Calculated properties

With r2SCAN+D4, we obtain for Pt5Te7 (P3m1) a density of 10.99 g/cm³, an energy above competing phases of 84 meV/atom and a states at Fermi level of 0.09 per eV per atom.

With r2SCAN, we obtain for a (001)-oriented surface of Tc3Ge2As (P2_12_12_1) an adsorption energy of whole H2O in r2SCAN of -0.84 eV.

With r2SCAN+U, we obtain for FeCrP2O8 (C2/m) a bulk modulus of 121 GPa.

Calculations on CuNd3O6 (C2/m) with r2SCAN yield a density of 6.40 g/cm³ and an energy above competing phases of 83 meV/atom.

With an estimate of Ce³⁺'s light (PBEsol ΔSCF and a learned potential's force constants), we obtain for GdNaCs2HF5 (Amm2) (site: Gd1) an estimated Stokes shift of Ce³⁺ of 0.34 eV and an estimated width of each of Ce³⁺'s two emission bands at 300 K of 326 meV.

With HSE06, we obtain for Tl2C3N6 (R-3c) a net moment of 0.00 μB per atom.

Calculations on hexagonal TaSi2 with r2SCAN yield a density of 9.11 g/cm³, an energy above competing phases of -104 meV/atom, a cohesive energy of 6.22 eV/atom and a states at Fermi level of 0.31 per eV per atom. When it is measured, the density is 9.1 g/cm³ (ceramic, 298 K).

Calculations on LaBiOS2 (C2/m) with r2SCAN+D4 yield an energy of formation of -1.97 eV per atom.